Relaxed structures from a DFT study of Mn on Bi's site in Bi2Te3 (R-3m)

They can include metastable forms and reference structures, such as a clean host or a free molecule. Learned potentials proposed many of the starting structures, and made any amorphous part.

A periodic cell (19 Bi, 1 Mn and 30 Te atoms, charge -4, net moment 4 μB), relaxed in DD-RSH-CAM with forces of up to 0.13 eV/Å left:
50
Lattice="-10.9873 3.8061 0 -2.1975 6.3435 -10.4599 -2.1975 -8.8809 -10.4599" pbc="T T T"
Bi -13.153 -0.116 -18.952
Bi -8.725 0.044 -19
Te -10.998 -1.354 -17.196
Te -13.146 2.431 -17.173
Te -6.617 -1.304 -17.131
Te -10.662 1.131 -14.585
Te -13.167 -2.468 -14.295
Te -8.749 -2.501 -14.274
Te -4.356 -2.422 -14.248
Te -6.515 1.29 -14.24
Te -13.23 5.074 -14.236
Bi -11.26 3.367 -12.663
Bi -11.051 -3.735 -12.597
Bi -6.528 -3.817 -12.491
Bi -8.738 -0.009 -12.513
Bi -4.42 0.026 -12.459
Bi -12.886 0.678 -12.512
Bi -6.639 3.866 -12.515
Bi -13.212 7.609 -12.518
Te -8.781 -5.08 -10.478
Te -4.363 -5.043 -10.454
Te -11 -1.24 -10.481
Te -11.033 6.224 -10.479
Te -6.611 6.316 -10.463
Te -6.57 -1.294 -10.403
Te -8.867 2.484 -10.447
Te -4.415 2.537 -10.412
Te -2.638 -1.444 -9.94
Bi -8.82 -2.551 -8.46
Bi -2.188 -6.316 -8.371
Bi -8.828 5.02 -8.45
Bi -4.386 5.074 -8.382
Bi -6.634 1.207 -8.345
Bi -2.289 1.235 -8.29
Bi -11.117 1.256 -8.329
Mn -4.469 -2.469 -8.127
Te -6.536 -3.815 -6.851
Te -6.632 3.76 -6.662
Te -2.293 -3.888 -6.637
Te -8.835 -0.089 -6.613
Te -11.022 3.738 -6.596
Te -2.19 3.835 -6.639
Te -4.467 0.036 -6.525
Te -6.548 -1.202 -3.822
Te -2.208 -1.238 -3.784
Te -8.796 2.55 -3.821
Te -4.353 2.627 -3.792
Bi -6.635 1.189 -2.093
Bi -2.115 1.445 -2.061
Te -10.987 3.804 -0.033

A periodic cell (19 Bi, 1 Mn and 30 Te atoms, charge +4, net moment 2 μB), relaxed in DD-RSH-CAM:
50
Lattice="-10.9873 3.8061 0 -2.1975 6.3435 -10.4599 -2.1975 -8.8809 -10.4599" pbc="T T T"
Bi -8.745 -0.025 -18.856
Bi -13.148 -0.013 -18.79
Te -10.95 -1.257 -17.063
Te -6.574 -1.279 -17.089
Te -13.173 2.523 -17.112
Te -13.179 -2.546 -14.289
Te -8.779 -2.514 -14.3
Te -4.379 -2.501 -14.324
Te -10.947 1.283 -14.278
Te -6.594 1.334 -14.302
Te -13.18 5.103 -14.285
Te -8.81 5.098 -14.239
Bi -6.581 -3.813 -12.577
Bi -13.181 -0.019 -12.618
Bi -8.806 0.003 -12.595
Bi -4.416 0.032 -12.554
Bi -10.999 -3.812 -12.508
Bi -6.622 3.817 -12.492
Bi -11.005 3.879 -12.494
Bi -13.229 7.621 -12.519
Te -8.771 -5.078 -10.466
Te -10.974 -1.26 -10.485
Te -2.201 6.319 -10.451
Te -4.383 -5.012 -10.434
Te -6.492 -1.295 -10.405
Te -2.278 -1.257 -10.385
Te -4.414 2.517 -10.433
Te -8.794 2.577 -10.426
Te -11.017 6.311 -10.438
Te -6.607 6.37 -10.402
Mn -4.367 -2.49 -8.701
Bi -2.186 -6.367 -8.436
Bi -8.726 -2.528 -8.378
Bi -11.018 1.261 -8.41
Bi -6.589 1.22 -8.33
Bi -2.231 1.228 -8.322
Bi -8.785 5.025 -8.33
Bi -4.377 5.043 -8.324
Te -6.331 -3.635 -6.875
Te -2.386 -3.736 -6.848
Te -4.45 -0.181 -6.673
Te -8.848 -0.04 -6.623
Te -11.025 3.751 -6.602
Te -6.6 3.763 -6.583
Te -2.187 3.789 -6.59
Te -2.226 -1.245 -3.815
Te -4.407 2.526 -3.834
Te -8.788 2.554 -3.796
Bi -2.22 1.29 -2.059
Bi -6.614 1.301 -2.02

A periodic cell (19 Bi, 1 Mn and 30 Te atoms, charge +2, net moment 2 μB), relaxed in DD-RSH-CAM with forces of up to 0.12 eV/Å left:
50
Lattice="-10.9873 3.8061 0 -2.1975 6.3435 -10.4599 -2.1975 -8.8809 -10.4599" pbc="T T T"
Bi -8.768 -0.008 -18.872
Bi -13.17 0.002 -18.816
Te -10.978 -1.283 -17.102
Te -6.589 -1.277 -17.104
Te -13.192 2.514 -17.111
Te -13.171 -2.517 -14.29
Te -8.758 -2.501 -14.289
Te -4.364 -2.498 -14.291
Te -6.571 1.317 -14.288
Te -10.94 1.299 -14.25
Te -13.173 5.106 -14.242
Te -8.826 5.1 -14.219
Bi -13.155 -0.011 -12.568
Bi -8.784 0.01 -12.568
Bi -10.988 -3.805 -12.527
Bi -6.567 -3.783 -12.543
Bi -4.392 0.03 -12.514
Bi -6.617 3.816 -12.511
Bi -11.014 3.867 -12.453
Bi -13.211 7.63 -12.52
Te -8.78 -5.06 -10.472
Te -10.979 -1.272 -10.491
Te -4.385 -5.015 -10.45
Te -6.499 -1.317 -10.4
Te -2.3 -1.3 -10.377
Te -8.79 2.548 -10.447
Te -4.41 2.531 -10.443
Te -11.012 6.341 -10.449
Te -6.595 6.346 -10.446
Mn -4.416 -2.522 -8.62
Bi -2.173 -6.343 -8.406
Bi -8.735 -2.538 -8.36
Bi -11.019 1.239 -8.41
Bi -2.235 1.216 -8.359
Bi -8.794 5.037 -8.382
Bi -4.374 5.058 -8.356
Bi -6.59 1.236 -8.337
Te -6.445 -3.753 -6.833
Te -2.363 -3.743 -6.829
Te -4.436 -0.127 -6.675
Te -8.829 -0.038 -6.623
Te -11.017 3.748 -6.632
Te -6.609 3.778 -6.62
Te -2.199 3.776 -6.625
Te -2.208 -1.245 -3.829
Te -4.389 2.546 -3.835
Te -8.78 2.563 -3.803
Bi -2.204 1.291 -2.072
Bi -6.6 1.307 -2.035
Te -0.003 -0.004 -0.004

A periodic cell (19 Bi, 1 Mn and 30 Te atoms, charge -4, net moment 4 μB), relaxed in DD-RSH-CAM with forces of up to 0.13 eV/Å left:
50
Lattice="-10.9873 3.8061 0 -2.1975 6.3435 -10.4599 -2.1975 -8.8809 -10.4599" pbc="T T T"
Bi -13.182 0.013 -18.864
Bi -8.716 0.069 -18.932
Te -6.619 -1.299 -17.151
Te -10.941 -1.196 -17.163
Te -13.205 2.524 -17.172
Te -13.143 -2.456 -14.316
Te -8.778 -2.465 -14.265
Te -4.363 -2.477 -14.301
Te -6.568 1.328 -14.251
Te -10.875 1.361 -14.257
Te -13.118 5.122 -14.214
Te -8.854 5.052 -14.147
Bi -13.154 0.018 -12.611
Bi -6.603 -3.81 -12.541
Bi -10.998 -3.739 -12.538
Bi -8.755 0.034 -12.486
Bi -4.386 0.008 -12.546
Bi -6.625 3.784 -12.452
Bi -13.19 7.655 -12.508
Bi -11.033 3.788 -12.409
Te -2.206 -8.873 -10.467
Te -8.817 -5.081 -10.475
Te -4.34 -4.917 -10.505
Te -6.541 -1.308 -10.494
Te -11.001 -1.239 -10.492
Te -4.383 2.516 -10.452
Te -6.56 6.343 -10.492
Te -2.338 -1.306 -10.357
Te -8.787 2.547 -10.417
Te -11.056 6.319 -10.375
Mn -4.324 -2.581 -8.479
Bi -8.746 -2.543 -8.459
Bi -2.209 -6.301 -8.422
Bi -6.574 1.149 -8.361
Bi -11.047 1.279 -8.362
Bi -4.39 5.019 -8.369
Bi -8.747 5.109 -8.366
Bi -2.246 1.189 -8.343
Te -6.464 -3.751 -6.913
Te -2.297 -3.805 -6.761
Te -4.489 -0.269 -6.71
Te -8.824 -0.065 -6.68
Te -6.606 3.74 -6.654
Te -2.269 3.694 -6.626
Te -10.978 3.789 -6.637
Te -2.18 -1.174 -3.775
Te -4.421 2.502 -3.772
Te -8.755 2.585 -3.789
Bi -6.662 1.246 -2.002
Bi -2.23 1.282 -2.028

A periodic cell (19 Bi, 1 Mn and 30 Te atoms, charge +1, atomic moments summing to 3.3 μB), relaxed in r2SCAN+rVV10:
50
Lattice="-10.9873 3.8061 0 -2.1975 6.3435 -10.4599 -2.1975 -8.8809 -10.4599" pbc="T T T"
Bi -8.767 -0.016 -18.885
Bi -13.18 0.002 -18.834
Te -10.977 -1.281 -17.116
Te -6.597 -1.304 -17.125
Te -13.189 2.52 -17.138
Te -13.169 -2.521 -14.262
Te -8.771 -2.51 -14.278
Te -4.36 -2.499 -14.291
Te -6.575 1.313 -14.274
Te -10.921 1.295 -14.241
Te -13.18 5.111 -14.245
Te -8.826 5.082 -14.208
Bi -6.578 -3.801 -12.554
Bi -13.166 -0.02 -12.557
Bi -8.802 0.014 -12.559
Bi -10.982 -3.811 -12.499
Bi -4.395 0.012 -12.516
Bi -6.599 3.799 -12.483
Bi -10.998 3.853 -12.484
Bi -13.191 7.614 -12.494
Te -8.781 -5.082 -10.478
Te -10.976 -1.269 -10.48
Te -2.209 6.345 -10.458
Te -4.396 -4.958 -10.419
Te -8.786 2.529 -10.435
Te -4.409 2.515 -10.447
Te -11.01 6.323 -10.446
Te -6.594 6.334 -10.442
Te -6.407 -1.398 -10.35
Te -2.36 -1.35 -10.328
Mn -4.402 -2.549 -8.699
Bi -2.2 -6.351 -8.449
Bi -8.748 -2.538 -8.41
Bi -6.6 1.223 -8.378
Bi -2.217 1.221 -8.381
Bi -11.031 1.265 -8.425
Bi -8.786 5.048 -8.375
Bi -4.385 5.039 -8.37
Te -6.338 -3.698 -6.949
Te -2.494 -3.678 -6.947
Te -4.419 -0.299 -6.828
Te -8.84 -0.055 -6.644
Te -6.605 3.735 -6.632
Te -11.013 3.753 -6.64
Te -2.204 3.754 -6.639
Te -2.201 -1.251 -3.807
Te -4.386 2.521 -3.831
Te -8.777 2.557 -3.785
Bi -2.199 1.258 -2.068
Bi -6.591 1.295 -2.017

A periodic cell (20 Bi and 30 Te atoms), relaxed in DD-RSH-CAM with forces of up to 0.14 eV/Å left:
50
Lattice="-10.9873 3.8061 0 -2.1975 6.3435 -10.4599 -2.1975 -8.8809 -10.4599" pbc="T T T"
Bi -13.176 -0.011 -18.886
Bi -8.796 -0.013 -18.853
Te -11.013 -1.308 -17.116
Te -6.608 -1.314 -17.116
Te -13.202 2.501 -17.126
Te -13.152 -2.484 -14.268
Te -8.756 -2.472 -14.272
Te -4.358 -2.482 -14.264
Te -10.956 1.343 -14.259
Te -6.565 1.33 -14.262
Te -13.154 5.137 -14.275
Bi -10.982 -3.762 -12.537
Bi -6.576 -3.772 -12.534
Bi -8.777 0.032 -12.516
Bi -4.379 0.036 -12.531
Bi -13.18 0.067 -12.48
Bi -10.979 3.839 -12.539
Bi -6.581 3.845 -12.519
Bi -13.176 7.648 -12.526
Te -13.178 -5.06 -10.47
Te -4.397 -5.065 -10.46
Te -10.983 -1.258 -10.457
Te -6.59 -1.259 -10.474
Te -13.174 2.546 -10.493
Te -4.386 2.542 -10.464
Te -8.788 2.552 -10.461
Te -10.983 6.358 -10.461
Te -6.579 6.353 -10.458
Te -8.781 -5.067 -10.45
Bi -2.198 -6.359 -8.397
Bi -8.79 -2.552 -8.406
Bi -4.388 -2.562 -8.394
Bi -10.989 1.262 -8.395
Bi -6.592 1.254 -8.406
Bi -2.189 1.27 -8.378
Bi -8.784 5.07 -8.412
Bi -4.398 5.07 -8.412
Te -6.603 -3.844 -6.656
Te -8.817 -0.031 -6.668
Te -4.407 -0.04 -6.661
Te -10.997 3.764 -6.66
Te -6.61 3.767 -6.672
Te -2.215 3.76 -6.664
Te -2.218 -3.847 -6.649
Te -6.571 -1.206 -3.803
Te -2.163 -1.216 -3.811
Te -8.757 2.595 -3.808
Te -4.366 2.606 -3.821
Bi -6.581 1.305 -2.068
Bi -2.184 1.306 -2.09

A periodic cell (19 Bi, 1 Mn and 30 Te atoms, net moment 4 μB), relaxed in DD-RSH-CAM with forces of up to 0.11 eV/Å left:
50
Lattice="-10.9873 3.8061 0 -2.1975 6.3435 -10.4599 -2.1975 -8.8809 -10.4599" pbc="T T T"
Bi -13.174 -0.005 -18.844
Bi -8.762 0.019 -18.845
Te -10.985 -1.303 -17.12
Te -6.584 -1.285 -17.117
Te -13.185 2.507 -17.135
Te -13.173 -2.514 -14.258
Te -8.77 -2.501 -14.262
Te -4.382 -2.488 -14.273
Te -6.578 1.327 -14.286
Te -10.963 1.288 -14.235
Te -13.175 5.107 -14.244
Te -8.805 5.125 -14.237
Bi -8.781 0.025 -12.564
Bi -10.993 -3.794 -12.508
Bi -6.575 -3.787 -12.517
Bi -13.173 -0.005 -12.528
Bi -4.403 0.015 -12.522
Bi -11.024 3.833 -12.457
Bi -6.629 3.838 -12.501
Bi -13.208 7.628 -12.508
Te -8.783 -5.063 -10.46
Te -10.976 -1.259 -10.489
Te -8.777 2.547 -10.465
Te -4.409 2.538 -10.452
Te -10.992 6.344 -10.474
Te -6.595 6.335 -10.465
Te -4.391 -4.956 -10.4
Te -6.493 -1.312 -10.398
Te -2.231 -1.26 -10.442
Mn -4.439 -2.557 -8.534
Bi -2.178 -6.314 -8.417
Bi -8.724 -2.555 -8.386
Bi -11.038 1.246 -8.4
Bi -6.569 1.202 -8.365
Bi -2.248 1.213 -8.379
Bi -8.786 5.043 -8.386
Bi -4.381 5.053 -8.376
Te -6.512 -3.811 -6.772
Te -2.317 -3.786 -6.819
Te -4.402 -0.155 -6.745
Te -2.198 3.769 -6.65
Te -8.813 -0.049 -6.645
Te -11.017 3.753 -6.647
Te -6.604 3.765 -6.64
Te -2.209 -1.209 -3.801
Te -8.786 2.569 -3.797
Te -4.385 2.586 -3.808
Bi -2.214 1.293 -2.066
Bi -6.597 1.297 -2.041
Te -0.006 -0.009 -0.016
